DFT results

| Crystal | Symmetry | System | Functional | Remark | top zone-centre optical mode [cm^-1] | experimental value |
|---|---|---|---|---|---|---|
| orthorhombic Sr₂MnO₃ | Immm, #71 | +1% uniaxial strain along [010] | rigid-ion Morse (force field) | doubtful: it relaxed to a cell whose proportions differ from the given one's by over 8%; without LO-TO splitting | 549 | - |
| cubic Li₂MgGa | Fm-3m, #225 | - | PBEsol | without LO-TO splitting | 361 | - |
| BiAlPAs | P-4m2 | - | r2SCAN | without LO-TO splitting | 367 | - |
| rhombohedral Sc₄S | R-3m, #166 | at 1 GPa | r2SCAN | without LO-TO splitting | 348 | - |
| cubic FrCsTiCl₆ | F-43m, #216 | - | PET-MAD-S 1.6 (machine-learned potential) | without LO-TO splitting | 321 | - |
| tetragonal K₆Au₄BrCl | I4/mmm, #139 | - | BEEF-vdW | without LO-TO splitting | 143 | - |
| cubic HfIrSn | F-43m, #216 | - | PBEsol | without LO-TO splitting | 159 | - |
| rhombohedral Na₃HgF₆ | R3, #146 | - | HSE12s | without LO-TO splitting | 421 | - |
| orthorhombic Ti₂TaNbC₄ | Pmmm, #47 | - | PET-OMAD-S (machine-learned potential) | without LO-TO splitting | 707 | - |
| rhombohedral Hg₂Zn₃Se₄Te | R3m, #160 | +1% biaxial strain in the (0001) plane | PBEsol | without LO-TO splitting | 223 | - |
| trigonal In₂Ga₂As₃Sb | P3m1, #156 | +1.6% uniaxial strain along [1-100] | r2SCAN | without LO-TO splitting | 250 | - |
| cubic Li₂BeSi | F-43m, #216 | - | PBEsol | without LO-TO splitting | 482 | - |
| alpha-nickel(II) sulfide | - | - | PET-OMat-S (machine-learned potential) | without LO-TO splitting | 244 | NiS (R3m): highest zone-centre phonon 370 cm⁻¹ (Raman) |
| trigonal In₃PAsSb | P3m1, #156 | - | PBEsol | without LO-TO splitting | 305 | - |
| rhombohedral InHBrI | R3m, #160 | on the lattice of YHBrI | HSE06+D3(BJ) | without LO-TO splitting | 914 | - |
| tetragonal HfIr₂Ga | I4/mmm, #139 | - | MACE-MPA-0 (machine-learned potential) | without LO-TO splitting | 181 | - |
| orthorhombic ordered In₀.₂₅Al₀.₇₅As | Pmm2, #25 | - | r2SCAN | without LO-TO splitting | 378 | - |
| tetragonal ordered Sc₀.₅Al₀.₅N | P-4m2, #115 | at 8 GPa | PBEsol | without LO-TO splitting | 687 | - |
| Al2TaAsO8 | Cmmm | - | r2SCAN | without LO-TO splitting | 905 | - |
| tetragonal Ag₂AuIn | P4/mmm, #123 | on the lattice of Pd2AuIn | HSE06 | without LO-TO splitting | 193 | - |
| CaIn2O4 | Cmcm | - | r²SCAN+D4 | without LO-TO splitting | 639 | - |
| hexagonal CsYS₂ | P6₃/mmc, #194 | - | PBEsol | without LO-TO splitting | 303 | - |
| tetragonal BeAg₂GeSe₄ | I-4, #82 | - | r2SCAN | without LO-TO splitting | 463 | - |
| Sc2In2YN5 | R3m | - | PET-OMAD-S+D3(BJ) (machine-learned potential) | without LO-TO splitting | 633 | - |
| orthorhombic NbPt₂ | Immm, #71 | - | PET-OMAD-S (machine-learned potential) | without LO-TO splitting | 198 | - |
| In3GaSb4 | P-43m | - | r2SCAN | without LO-TO splitting | 193 | - |
| orthorhombic Zn₃Cd₂In₂S₈ | F222, #22 | - | PBEsol | without LO-TO splitting | 327 | - |
| monoclinic Cs₄AuLiAs₂ | C2/m, #12 | - | r2SCAN | without LO-TO splitting | 453 | - |
| monoclinic CdN₆ | C2, #5 | at 15 GPa | r2SCAN | without LO-TO splitting | 2260 | - |
| monoclinic SnGe₃STe₃ | Pm, #6 | - | optB88-vdW | without LO-TO splitting | 210 | - |
| zircon-type lutetium orthovanadate | - | +1.2% uniaxial strain along [001] | PBEsol | without LO-TO splitting | 903 | unstrained LuVO4 (I41/amd): highest zone-centre phonon 901 cm⁻¹ (Raman) |
| orthorhombic Sc₃Sb₂Se | Immm, #71 | - | HSE06 | without LO-TO splitting | 248 | - |